Computed values

PBE gives ZnLi2Si2O6 (P2, #3) a harmonic average of the effective mass of holes over crystal directions of 2.362 m₀.
When CuInSe2 (I-42d) is measured, the volume is 24.24 Å³/atom (diffraction). MACE-MPA-0 (machine-learned potential) predicts that chalcopyrite CuInSe2 (I-42d) has a cell volume per atom of 25 Å3/atom.
Experimentally, ZnSe (F-43m) has an electron affinity of 3.9 eV. PBE gives hexagonal ZnSe (10-10) (14.0 Å thick) an EA of 4.1 eV.
PW91 gives ordered SnS1.5Se0.5 (110) (Imm2, #44) (5.2 Å thick) (remark: doubtful: it includes the strain energy of another functional's geometry) a surface energy per unit area of 0.3 J m-2.
r2SCAN+rVV10 gives thortveitite-type Cd2As2O7 (110) (5.5 Å thick) an ionisation energy of 7.8 eV.
PET-OMat-S (machine-learned potential) gives MnZnCoGaN (Pmmm) a cell volume per atom of 12 Å3/atom.
WC gives a slab cut parallel to the (111) plane of Au (approximately 12 Å thick, with Cu on the outermost Au sites) a near-Fermi-level density of states (DOS, window half-width ≈ 0.2 eV) of 0.330 states/eV per atom.
PBE+D3 predicts that ordered Hg0.5Zn0.5Te (11-20) (P3m1, #156) (8.9 Å thick) has an EA of 3.8 eV.
PBEsol gives the (11-20) surface plane of thallium gold phosphide (TlAuP2) (R3m, #160) (8.1 Å thick) a work function Φ of 5.2 eV.
PBEsol gives tantalum fluoride (Ta2F) (Fmmm, #69) a unit-cell parameter a of 3.328 Å, a b-axis length of 4.319 Å and a cell parameter along the c axis of 13.10 Å.
PBE+D3(BJ) predicts that InGaS2 (P63mc) has a cell volume per atom of 24 Å3/atom.
PBEsol predicts that ordered SnS0.5Se0.5 (100) (Pmn21, #31) (8.2 Å thick) has an ionisation energy of 5.1 eV.
PBEsol gives germanium at the silicon position (site 1 of 2) in ordered Ba0.5Sr0.5Si2 (P2/m, #10) (sublattice concentration 1/16) a near-Fermi-level density of states (DOS, window half-width ≈ 0.4 eV) of 0.280 states/eV per atom.
PBEsol predicts that Cr3Ge (Pm-3n) has a near-Fermi-level density of states (DOS, window half-width ≈ 0.4 eV) of 0.744 states/eV per atom.
RPBE gives the (010) surface of PtPdSi2 (Pmn21) (16.7 Å film) a near-Fermi-level density of states (DOS, window half-width ≈ 0.2 eV) of 0.368 states/eV per atom.
HSE06 predicts that ordered Zn0.25Cd0.75Te (P-43m, #215) has a calculated bandgap of 1.8 eV.
PBE gives a nanosheet of gallium telluride (GaTe) an EA of 3.4 eV.
PBEsol gives the (100) surface plane of lithium vanadium aluminum oxide (Li2VAlO4) (Pmmn, #59) (6.0 Å thick) a mean nearest-neighbour distance of 1.842 Å, a z_max − z_min of the slab's atomic positions of 4.338 Å and a minimum distance between any two atoms of 1.756 Å.
PBE gives the neutral aluminum vacancy (site 2 of 3) in lutetium aluminum oxide (LuAl3O6) (Cm, #8) (30-atom host supercell, chemical potentials taken from the elemental phases) an energy of formation of 11.7 eV.
PBEsol predicts that the (001) surface of pyrite-type NiS2 (Pa-3) (5.5 Å film) has a work function Φ of 5.1 eV.
r2SCAN+rVV10 gives a nanosheet of PtHf4S8Se2 an ionisation energy of 6.2 eV.
r2SCAN gives the (001) surface plane of barium iron selenide (BaFe2Se3) (Pnma, #62) (8.9 Å thick) (remark: not the ground state) a largest on-site spin moment of 3.184 μB.
PBE predicts that the (100) surface plane of bismuth indium oxide (BiInO3) (Pnma, #62) (12.2 Å thick) has a mean nearest-neighbour distance of 2.169 Å, a z_max − z_min of the slab's atomic positions of 11.03 Å and a minimum distance between any two atoms of 2.102 Å.
PBE predicts that neutral indium on the antimony site (site 2 of 3) in GaIn3AsSb3 (Pmm2, #25) (32-atom host supercell, chemical potentials taken from the elemental phases) (remark: doubtful: it includes the strain energy of another functional's geometry) has an energy of formation of 1.2 eV.
optB88-vdW gives ordered Zr0.5Ti0.5N (P4/mmm, #123) a near-Fermi-level density of states (DOS, window half-width ≈ 0.4 eV) of 0.433 states/eV per atom.
LDA gives a nanosheet of BiSb3Se2Te4 (Cm, #8) (number of layers: 3) (remark: doubtful) an ionisation energy of 5.0 eV.
r2SCAN gives AlGaPSb (R3m, #160) (remark: doubtful) a near-Fermi-level density of states (DOS, window half-width ≈ 0.2 eV) of 0.013 states/eV per atom.
In the lab, undoped SiO2 (phase not stated) shows a band gap of 9.0 eV (indirect). HSE06@PBE predicts that boron at the silicon position in alpha-cristobalite SiO2 (doped with 12.5% boron) has a calculated largest spacing between adjacent energy levels near the Fermi level of 6.549 eV, a calculated E_LUMO − E_HOMO of 0.986 eV, a net spin magnetic moment per cell of 1 μB and a largest on-site spin moment of 0.141 μB.
PET-MAD-S 1.6 (machine-learned potential) gives the neutral selenium vacancy in rock-salt PbSe (Se-rich limit, 32-atom supercell) an energy of formation of 2.9 eV.
PBE gives a slab cut parallel to the (010) plane of ordered WGe0.5Si1.5 (~12 Å slab cut parallel to {110} of the tetragonal parent structure, with Pd occupying the outermost Ge sites) a work function Φ of 4.6 eV.
PBEsol gives the neutral palladium vacancy (site 2 of 2) in palladium nickel germanide (PdNiGe) (Pmn21, #31) (24-atom host supercell, chemical potentials taken from the elemental phases) an energy of formation of 0.9 eV.
PBE predicts that the (11-20) surface of Cd5S3Se2 (R3m) (6.4 Å film) has a surface energy per unit area of 0.3 J m-2.